Simulation summary

r2SCAN+rVV10 run on orthorhombic cesium diiodobromide (CsI2Br) [#62] finished: Pugh's ductility index (B/G) = 1.97, P-wave velocity VP = 2.10 km s⁻¹, transverse speed of sound = 1.15 km s⁻¹, Debye sound velocity vD = 1.29 km s⁻¹, Debye temperature (ΘD) = 110 K, amorphous limit of the lattice thermal conductivity = 0.20 W/(m K)
r²SCAN run on HfCu2Zn5 [Immm] (remark: metallic, and in good metals electrons carry most of the heat) finished: Pugh's ductility index (B/G) = 2.06, P-wave velocity VP = 4.61 km s⁻¹, transverse speed of sound = 2.50 km s⁻¹, Debye sound velocity vD = 2.79 km s⁻¹, Debye temperature (ΘD) = 342 K, amorphous limit of the lattice thermal conductivity = 0.91 W/(m K)
r²SCAN run on Fe5Al6 [Immm] (remark: metallic, and in good metals electrons carry most of the heat) finished: Pugh's ductility index (B/G) = 1.63, P-wave velocity VP = 6.84 km s⁻¹, transverse speed of sound = 3.98 km s⁻¹, Debye sound velocity vD = 4.41 km s⁻¹, Debye temperature (ΘD) = 555 K, amorphous limit of the lattice thermal conductivity = 1.5 W/(m K)
r²SCAN run on Nb3WB4 [Pm] (remark: metallic, and in good metals electrons carry most of the heat) finished: Pugh's ductility index (B/G) = 1.39, P-wave velocity VP = 7.80 km s⁻¹, transverse speed of sound = 4.73 km s⁻¹, Debye sound velocity vD = 5.22 km s⁻¹, Debye temperature (ΘD) = 697 K, amorphous limit of the lattice thermal conductivity = 1.9 W/(m K)
r2SCAN+rVV10 run on alpha-germanium(II) telluride finished: Pugh's ductility index (B/G) = 1.29, P-wave velocity VP = 3.50 km s⁻¹, transverse speed of sound = 2.16 km s⁻¹, Debye sound velocity vD = 2.39 km s⁻¹, Debye temperature (ΘD) = 236 K, amorphous limit of the lattice thermal conductivity = 0.48 W/(m K) [experimental value: longitudinal speed of sound = 3.3 km/s (polycrystal, resonant ultrasound spectroscopy), transverse speed of sound = 1.8 km/s (polycrystal, resonant ultrasound spectroscopy), mean speed of sound = 2.19 km/s (polycrystal, 295 K, ultrasonic pulse-echo), Debye temperature = 166 K (calorimetric, from liquid-helium-range heat capacity)]
r²SCAN run on SrCa2SiO [P4/mmm] finished: Pugh's ductility index (B/G) = 1.22, P-wave velocity VP = 6.35 km s⁻¹, transverse speed of sound = 3.97 km s⁻¹, Debye sound velocity vD = 4.38 km s⁻¹, Debye temperature (ΘD) = 462 K, amorphous limit of the lattice thermal conductivity = 1.0 W/(m K)
r2SCAN+rVV10 run on monoclinic Pt5NiSe12 [#12] finished: Pugh's ductility index (B/G) = 1.75, P-wave velocity VP = 3.05 km s⁻¹, transverse speed of sound = 1.74 km s⁻¹, Debye sound velocity vD = 1.93 km s⁻¹, Debye temperature (ΘD) = 207 K, amorphous limit of the lattice thermal conductivity = 0.47 W/(m K)
r²SCAN run on monoclinic thulium sesquioxide (Tm2O3) [#12] finished: Pugh's ductility index (B/G) = 2.18, P-wave velocity VP = 5.29 km s⁻¹, transverse speed of sound = 2.82 km s⁻¹, Debye sound velocity vD = 3.15 km s⁻¹, Debye temperature (ΘD) = 400 K, amorphous limit of the lattice thermal conductivity = 1.1 W/(m K) [experimental value: Tm2O3 (Ia-3): mean speed of sound = 3.03 km/s (polycrystal, 96% dense); Tm2O3 (Mn2O3 type, Ia-3): longitudinal speed of sound = 5.008 km/s (polycrystal, 293 K, 96% dense, resonance), transverse speed of sound = 2.715 km/s (polycrystal, 293 K, 96% dense, resonance), Debye temperature = 365.6 K (polycrystal, 293 K, from elastic constants, 96% dense)]